Calculated properties

ScAl3SiC4 (P3m1) | r²SCAN | volume: 11.3 A^3/atom
Hg3CdTe4 (mercury cadmium telluride) (P-43m) | GGA-PBE | volume: 36.6 A^3/atom
LaTc4Si2 (lanthanum technetium silicide) (Cmmm) | GGA-PBE | volume: 17.3 A^3/atom
Sr3Sn4Se7 (strontium tin selenide) (C2) | r²SCAN | volume: 29.6 A^3/atom
MoRe2Se4 (molybdenum rhenium selenide) (P-1) | r²SCAN+rVV10 | volume: 21.1 A^3/atom
bismuth oxide iodate (Pca21) | HSE06+D3 | volume: 14.5 A^3/atom [lab value: volume 14.96 Å³/atom (296 K, diffraction)]
Li3TeI (P-3m1) | r²SCAN+rVV10 | volume: 26.6 A^3/atom
WOS2 (P4212) | r²SCAN+D4 | volume: 17.4 A^3/atom
Rb2Pd3Sb (rubidium palladium antimonide) (R-3m) | r²SCAN | volume: 23.1 A^3/atom
Nd2Ni2Ga intermetallic (Immm) | r²SCAN | volume: 19.6 A^3/atom
NaGeSiH (P3m1) | r²SCAN | volume: 17.8 A^3/atom
KVTeO5 (P21/c), spin polarization neglected | r²SCAN | volume: 16.6 A^3/atom [lab value: KVTeO5 (P21/c): volume 15.41 Å³/atom (293 K, diffraction)]
CaY2Cu3Si3 (calcium yttrium copper silicide) (P-6m2) | r²SCAN | volume: 19.2 A^3/atom
Gd3Pd intermetallic (Pnma) | r²SCAN | volume: 29.0 A^3/atom
GeTaS4 (P3m1) | r²SCAN+rVV10 | volume: 19.7 A^3/atom
cubic perovskite CsCdBr3 (Pm-3m) | r²SCAN+rVV10 | volume: 33.2 A^3/atom [lab value: volume 30.28 Å³/atom (diffraction)]
Na3Dy5Cl18 (sodium dysprosium chloride) (Pm) | r²SCAN | volume: 23.1 A^3/atom
Rh2CdGe (rhodium cadmium germanide) (P4/mmm) | r²SCAN | volume: 15.1 A^3/atom
Pb2LaO3I (Pmma) | r²SCAN+rVV10 | volume: 22.0 A^3/atom
Cu9Mg7Al9Te25 (copper magnesium aluminum telluride) (P1) | r²SCAN | volume: 29.1 A^3/atom
Hg2SeS3O14 (Pc) | HSE06+D3 | volume: 13.9 A^3/atom
Na2GeTeO6 (P21/c) | r²SCAN | volume: 10.3 A^3/atom [lab value: Na2GeTeO6 (P-31c): volume 11.96 Å³/atom (diffraction)]
SmAg2Ge2 (samarium silver germanide) (I4/mmm) | r²SCAN | volume: 20.0 A^3/atom
ZrCu5Sb (zirconium copper antimonide) (P4/nmm) | r²SCAN | volume: 14.7 A^3/atom
norbergite-type Al3BO6 | r²SCAN | volume: 8.3 A^3/atom
erbium vanadate (I41/a) | r²SCAN | volume: 11.5 A^3/atom [lab value: ErVO4 (I41/amd): volume 13.17 Å³/atom (diffraction)]
CsPaO3 (cesium protactinium oxide) (Pm-3m) | r²SCAN | volume: 17.4 A^3/atom
perovskite lanthanum tungsten nitride | r²SCAN | volume: 13.0 A^3/atom
NaZnP (sodium zinc phosphide) (P4/nmm) | r²SCAN+rVV10 | volume: 18.3 A^3/atom
Sr2LaCu4 intermetallic (R-3m) | r²SCAN | volume: 26.6 A^3/atom
Mg8Pt4B (magnesium platinum boride) (Fd-3m) | r²SCAN | volume: 17.6 A^3/atom
KBrF6 (R-3m) | r²SCAN | volume: 15.1 A^3/atom